Calculated properties

DFT (PBEsol) predicts that Al5Pd4Mn(110) (space group P4/mmm, #123) (8.5 Å film) (remark: doubtful) has a degree of spin polarisation around EF of -15.92 %.

r2SCAN+rVV10 gives Ag3CoTi4 (space group P4/mmm, #123) a magnetic moment per atom of 0.53 μ_B/atom.

PET-MAD-S 1.6 (machine-learned potential) predicts that Al3Pt2Sr2 (space group C2/m, #12) has an E_form of -0.91 eV per atom.

DFT (PBEsol) predicts that GaHf2C (space group P6_3/mmc, #194) has a bulk modulus B of 149 GPa.

vdW-DF3-opt1 predicts that a sheet of As3Se4 (space group R-3m) (1 layer) has an average DOS within approximately ±0.2 eV of the Fermi level of 0.401 states/eV per atom.

HSE06 hybrid DFT gives a neutral In vacancy defect (site 2 of 2) in ordered Zr3In0.75Ga0.25 (space group P4/mmm, #123) (32-atom cell, from the pure elements) (remark: doubtful: it includes the strain energy of another functional's geometry) an E_f of 4.04 eV.

N12 predicts that a (100) surface slab of RhY2Si2 (about 13 Å thick (on the ordered crystal's own axes), with Sc for the outermost Y) has a computed band gap of 0.00 eV.

r2SCAN+rVV10 gives the (010) surface of CaNi2In2 (space group C2/m) (8.0 Å film) an electron work function of 3.87 eV.

HSE06 hybrid DFT gives LaScZnIn (space group P42/mmc) an average DOS within approximately ±0.4 eV of the Fermi level of 0.675 states/eV per atom and a maximum phonon frequency at Γ (simulation cell) of 182.9 cm^-1.

r2SCAN meta-GGA gives a neutral Mn-on-Co antisite (next to 3 Ga and 5 Mn) in GaCo3Mn2 (space group P-3m1, #164) (36-atom cell, from the pure elements) an E_f of 0.67 eV.

MACE-MPA-0 (machine-learned potential) predicts that BiGaCsH (space group P3m1, #156) has an elastic stiffness constant C44 of 14.47 GPa, a Poisson's ratio (Voigt–Reuss–Hill average) of 0.289, a longitudinal sound speed in the polycrystalline material of 2.623 km s⁻¹, a polycrystalline shear wave velocity of 1.429 km s⁻¹ and a θD from elastic constants of 152.7 K.

DFT (PBEsol) gives ZnCsI3 (space group C2/m, #12) an average volume per atom of 42.4 Å³/atom.

HSE06 hybrid DFT predicts that Bi2NiRuTi2 (space group I-42d, #122) has a computed band gap of 0.67 eV.

rigid-ion Morse (force field) predicts that magnesium metasilicate post-perovskite (space group Cmcm, #63) has an average volume per atom of 8.7 Å³/atom. When MgSiO3 (Pbca) is measured, the volume is 10.43 Å³/atom (diffraction).

DFT (PBEsol) predicts that an Au atom occupying a Fe lattice site (next to 7 Al and 3 Fe) in Al7Fe5La (space group C2, #5) (1 in 10) has a unit-cell parameter a of 10.09 Å, a b lattice parameter of 8.731 Å, a cell length c of 5.026 Å, an average distance from the dopant site to its 10 nearest neighbors of 2.667 Å and a relative change in mean atomic volume of 2.424 %.

r2SCAN+SOC predicts that a neutral Cu vacancy (site 1 of 5) in Cu14ZnIn (space group P4/mmm) (32-atom cell) has an average DOS within approximately ±0.4 eV of the Fermi level of 0.296 states/eV per atom.